* trigonal CdMg3S3Te (P3m1), -1% isotropic strain within the (0001) plane: LDA directionally averaged hole effective mass (harmonic mean) 0.404 m_e
* Ga2AlB2N5 (Imm2): LDA (remark: doubtful) directionally averaged hole effective mass (harmonic mean) 0.823 m_e
* monoclinic MgZnO2 (C2/m), +3% isotropic strain within the (001) plane: r²SCAN directionally averaged hole effective mass (harmonic mean) 1.569 m_e
* trigonal Cd3HgZn2Te6 (P3m1), at 3 gigapascals: PBEsol directionally averaged hole effective mass (harmonic mean) 0.124 m_e
* In2ScAlN4 (Cm), +2% uniaxial strain along [100], other dimensions held: PBE (remark: doubtful) directionally averaged hole effective mass (harmonic mean) 1.469 m_e
* 2H-WS2 (P63/mmc), +1.5% biaxial strain in the (0001) plane: optB88-vdW directionally averaged hole effective mass (harmonic mean) 0.633 m_e, strain-induced change in total energy 7.400 meV atom⁻¹, mean in-plane stress (negative in compression) 4.147 GPa; vs expt.: WS2 (single layer, P63/mmc): hole mass 0.39 m_e (monolayer, film, 300 K, parabolic fit of ARPES bands)
* tetragonal KMgSb (P4/nmm), -3% isotropic strain within the (110) plane: r2SCAN+D4 (remark: doubtful) directionally averaged hole effective mass (harmonic mean) 0.575 m_e
* monoclinic YAlN2 (Pm), in the ScAlN2 lattice: PBE (remark: doubtful: the gap is so narrow that the bands may be inverted) directionally averaged hole effective mass (harmonic mean) 0.441 m_e
* ZrSi2O6 (C222), +3.6% biaxial strain in the (001) plane, other dimensions held: r²SCAN (remark: doubtful) directionally averaged hole effective mass (harmonic mean) 2.615 m_e
* T2-phase NaNbO3: PBEsol (remark: doubtful) directionally averaged hole effective mass (harmonic mean) 1.633 m_e
* rhombohedral MgInAlO4 (R3m): PBE directionally averaged hole effective mass (harmonic mean) 2.646 m_e, modulus of rigidity (Hill average) 66.69 GPa, VRH Young's modulus 175.3 GPa, stiffness matrix element C11 243.2 GPa, stiffness matrix element C12 121.5 GPa
* orthorhombic CuCoTiO4 (Imma): vdW-DF-C09 (remark: doubtful) directionally averaged hole effective mass (harmonic mean) 4.648 m_e
* orthorhombic Sr2HfTiO6 (Amm2), uniaxial strain ∥ [100]: +2.4%, transverse dimensions constant: PBEsol (remark: doubtful) directionally averaged hole effective mass (harmonic mean) 1.501 m_e
* rhombohedral MnBi2S4 (R-3m): LAK (remark: doubtful) directionally averaged hole effective mass (harmonic mean) 0.504 m_e
* monoclinic Ge3SiO8 (C2), +1.6% isotropic strain within the (010) plane: r²SCAN directionally averaged hole effective mass (harmonic mean) 2.988 m_e
* trigonal CdZnSSe (P3m1), -1% isotropic strain within the (0001) plane: PBEsol directionally averaged hole effective mass (harmonic mean) 0.251 m_e, strain-induced change in total energy 1.722 meV atom⁻¹, mean in-plane stress (negative in compression) -1.014 GPa
* rhombohedral NaInPI (R3m): PBE directionally averaged hole effective mass (harmonic mean) 0.322 m_e
* hexagonal Al2InGaO6 (P-6m2): PBE (remark: doubtful) directionally averaged hole effective mass (harmonic mean) 1.892 m_e
* monoclinic TaVO5 (P21/m), at 4.5 gigapascals: PBEsol directionally averaged hole effective mass (harmonic mean) 2.487 m_e
* monoclinic WSSe (Cm), -1.6% isotropic strain within the (100) plane: LDA directionally averaged hole effective mass (harmonic mean) 0.843 m_e
* tetragonal SrMnF4 (I4/mcm): PBE (remark: doubtful) directionally averaged hole effective mass (harmonic mean) 4.257 m_e
* HgZn4Te5 (I-4): PBEsol directionally averaged hole effective mass (harmonic mean) 0.146 m_e
* trigonal CdAs2O6 (P-31m): PBE (remark: doubtful) directionally averaged hole effective mass (harmonic mean) 2.595 m_e
* half-Heusler ThPtSn: SCAN (remark: doubtful) directionally averaged hole effective mass (harmonic mean) 0.708 m_e